Calculated properties

| compound | symmetry | system | functional | remark | result | experiment |
|---|---|---|---|---|---|---|
| Pd2AuIn4 | C2/m | +1.5% shear strain between [010] and [001] | MACE-MPA-0 (machine-learned potential) | without LO-TO splitting | highest zone-center phonon frequency 147 cm⁻¹ | - |
| tetragonal F₅NaORb₂Zr | I4mm | - | r²SCAN | - | static dielectric constant 8 | - |
| orthorhombic Ag₄InLa | Cmmm | - | HSE06 | without LO-TO splitting | highest zone-center phonon frequency 190 cm⁻¹ | - |
| orthorhombic potassium nitrate | Pmmn | - | MACE-MPA-0 (machine-learned potential) | - | volume 16 Å³ per atom | KNO3 (R3m): volume 15.04 Å³/atom (123 K, diffraction) |
| InYCu4 | F-43m | - | PBEsol | - | lowest optical phonon at the zone centre (negative if imaginary) 114.5 cm⁻¹ | - |
| chalcopyrite copper gallium disulfide | - | - | r²SCAN | doubtful: two programs disagree under PBEsol | computed band gap 1.3 eV | band gap 2.43 eV (chalcopyrite, 300 K) |
| hexagonal LuN₂Ta | P6₃/mmc | - | HSE06 | - | lowest optical phonon at the zone centre (negative if imaginary) 88.77 cm⁻¹ | - |
| tetragonal BiSbSc₂Ti₂ | I4mm | - | PET-OMat-S (machine-learned potential) | - | lowest optical phonon at the zone centre (negative if imaginary) 80.35 cm⁻¹ | - |